First-principles data

DFT (PBEsol) predicts that YSc3Al4Ge4 (Cm) has a formation energy from the elements of -0.66 eV/atom.

DFT (PBEsol) predicts that GeSiC (P3m1) (external pressure of 6 GPa) has a lowest optical phonon frequency at Γ (imaginary shown as negative) of 69.32 cm-1.

DFT (PBEsol) predicts that YNaOS (R-3m) has a m_e* of 0.41 m₀.

DFT (LDA) predicts that Sr2IrH5 (I4mm) (+3.6% uniaxial strain along [001], other dimensions held) (remark: without LO-TO splitting) has an ω_max(Γ) of 1976 cm-1.

PET-OMAD-S+D3(BJ) (machine-learned potential) predicts that CsMg2Cd2As3 (Pmmm) has a formation energy from the elements of -0.45 eV/atom.

DFT (PBEsol) predicts that ordered CaSn0.5Ge0.5Se2 (P2/m) (biaxially strained by -2.25% in the (001) plane, cell otherwise fixed) (remark: without LO-TO splitting) has an ω_max(Γ) of 235 cm-1.

DFT (PBEsol) gives ordered Cd0.25Hg0.25Zn0.5Se (I-4) (remark: without LO-TO splitting) an ω_max(Γ) of 218 cm-1.

hybrid DFT (HSE06) gives AlNiPt2 (P4/mmm) a theoretical energy gap of 0.00 eV.

GFN1-xTB (tight binding) gives Pt (I4/mmm) an average volume per atom of 17.4 Å³/atom. In the lab, Pt (Fm-3m) shows a volume of 15.09 Å³/atom (diffraction).

DFT (PBEsol) gives BaBi2B2O7 (R32) (remark: without LO-TO splitting) an ω_max(Γ) of 901 cm-1.

DFT (r2SCAN) gives NbMoCN (R3m) (remark: without LO-TO splitting) an ω_max(Γ) of 697 cm-1.

HSE06+D3 gives SeP2O6F2 (P-3) a theoretical min. direct gap of 5.291 eV.

DFT (r2SCAN) gives BaAlGaO4 (P1) (remark: doubtful: the cell and its end members may not have kept one structure) a mixing energy relative to BaAl2O4 and BaGa2O4 in the C2 structure of 6.231 meV/atom.

DFT (PBEsol) predicts that TiNbRu3Ag (Amm2) has a formation energy from the elements of -0.16 eV/atom.

hybrid DFT (HSE06) predicts that Ca2Si3O8 (C2/m) has a theoretical min. direct gap of 6.647 eV.

DFT (PBEsol) gives Zr2CO (P4mm) a single-crystal elastic constant C33 of 468.8 GPa, a single-crystal elastic constant C44 of 64.60 GPa, a ν_H of 0.290, an aggregate compressional wave velocity V_P of 7.219 km/s, a transverse wave speed c_T in a polycrystalline solid of 3.926 km/s and a Debye characteristic temperature from elastic data of 565.8 K.

rVV10 predicts that HfSnSe3Te (P3m1) (remark: without LO-TO splitting) has an ω_max(Γ) of 232 cm-1.

DFT (PBEsol) predicts that ilmenite CdSnO3 (R-3) has an average volume per atom of 13.0 Å³/atom.

PBEsol+D3 gives Ag2GaBTeSe3 (P1) a theoretical energy gap of 0.98 eV.

DFT (r2SCAN) gives BaAu2GeTe4 (I222) (remark: without LO-TO splitting) an ω_max(Γ) of 223 cm-1.

PET-OMAD-S (machine-learned potential) predicts that ordered GaP0.5Sb0.5 (Cm) (remark: without LO-TO splitting) has an ω_max(Γ) of 346 cm-1.

EAM (force field) gives Ag3Cu (I4/mmm) a compression modulus of 118 GPa.

rVV10 predicts that SnTi2S6 (C2/m) has a formation energy from the elements of -1.08 eV/atom.

evGW@r2SCAN gives K5AuCl4 (C2/m) a theoretical min. direct gap of 6.662 eV.

rev-vdW-DF2 predicts that NbPd2 (Immm) (remark: without LO-TO splitting) has an ω_max(Γ) of 195 cm-1.

DFT (r2SCAN) predicts that MgScNi (Cmcm) has a crystallographic density D_x of 4.075 g/cm³, a ⟨d_NN⟩ of 2.704 Å, a lattice constant a of 4.210 Å, a lattice parameter b of 8.973 Å, a lattice constant c of 5.522 Å and a mean distance between the nickel site and the 9 closest atoms of 2.750 Å.

DFT (PBEsol) gives YP5 (P2_1/m) (under uniaxial strain of +1.6% in the [010] direction) an average volume per atom of 19.7 Å³/atom.

hybrid DFT (HSE06) gives Ba3Fe2PbO9 (P-3m1) (remark: not the ground state) an average DOS within approximately ±0.4 eV of the Fermi level of 0.076 states/eV per atom, a spin polarisation in the vicinity of the Fermi level of 95.24 % and a max. atomic spin moment m_s of 3.705 μB.

HSE12s predicts that Y4BiAsO4 (Cmmm) has a transverse wave speed c_T in a polycrystalline solid of 2.426 km/s and a Debye characteristic temperature from elastic data of 302.1 K.

PET-OMAD-S (machine-learned potential) gives SrMgAg5 (I-4m2) (+0.75% uniaxial strain along [001]) an average volume per atom of 20.0 Å³/atom.

PBEsol+DMFT predicts that FePtNi (I4mm) has a max. long-lived d moment (PM state) of 2.476 μB and a largest unscreened (instantaneous) d-shell local moment of 2.739 μB.

DFT (PBEsol) predicts that Lu2In2GaN5 (R-3m) has a formation energy from the elements of -0.69 eV/atom.